DFT results

1. CaCuGe2O6 (space group C2/c, #15): r2SCAN+U principal EFG component Vzz at the Ca site -2.03 ×10²¹ V/m², quadrupole asymmetry parameter for calcium 0.89, modulus of the calcium nuclear quadrupole coupling e²Qq/h 2.00 MHz, max. NQR freq. (Ca) 0.393 MHz, principal EFG component Vzz at the Cu site 16.2 ×10²¹ V/m², quadrupole asymmetry parameter for copper 0.08
2. BaNi2P3 (space group Cmcm, #63): r2SCAN mean Bader atomic volume of barium 25.9 Å³, mean Bader atomic volume of nickel 12.7 Å³, mean Bader atomic volume of phosphorus 21.7 Å³
3. CoTi3Se6 (space group R-3): r2SCAN DOS(EF) 0.44 per eV per atom
4. LaPt4Al (space group Cmmm, #65): r2SCAN shortest Pt–Al bond length 2.62 Å, shortest La–Pt bond length 3.00 Å
5. Rh2ZrIn (space group I4/mmm, #139): r2SCAN unscreened Drude ħω_p 4.52 eV, lowest principal unscreened plasma frequency 1.92 eV, lowest plasmon energy 13.51 eV, solar absorptance αs (opaque) 45 %, luminous transmittance T_lum for a 10 nm thin film 24 %, energy width ΔE of the hyperbolic window 0.00 eV
6. HfO2 (space group Pbcn, #60): r2SCAN cell volume per atom 12.2 Å³ per atom [measured: HfO2 (P21/c): volume = 11.53 Å³/atom (diffraction)]
7. KCaIrH6 (space group F-43m), 193Ir Mössbauer spectrum: r2SCAN chemical isomer shift of Ir relative to iridium metal 0.41 mm/s, Ir quadrupole splitting 0.00 mm/s
8. Lu8CoIn3 (space group P63mc, #186): r2SCAN shortest Lu–Co bond length 2.64 Å, shortest Lu–In bond length 3.00 Å
9. V5B2As (space group I4/mcm, #140): r2SCAN closest B–B contact distance 1.89 Å, shortest V–B bond length 2.22 Å, shortest V–As bond length 2.47 Å
10. Rh5Sn (space group C2/m): r2SCAN imaginary part of the dielectric constant due to interband transitions at 0.5 eV 174, imaginary part of the dielectric constant due to interband transitions at 0.75 eV 103, imaginary part of the dielectric constant due to interband transitions at 1 eV 78, imaginary part of the dielectric constant due to interband transitions at 1.25 eV 55, imaginary part of the dielectric constant due to interband transitions at 1.5 eV 44, imaginary part of the dielectric constant due to interband transitions at 2 eV 27
11. β-LiRhO2: r2SCAN heat of formation -1.42 eV/atom
12. C14H15N5S2 (space group P-1, #2): r2SCAN+rVV10 effective mass mn* for electrons 21° away from [110] 5.0 m_0, effective mass mn* for electrons 18° away from the a axis 14 m_0, effective mass of electrons at an angle of 4° to the normal of the ab plane 45 m_0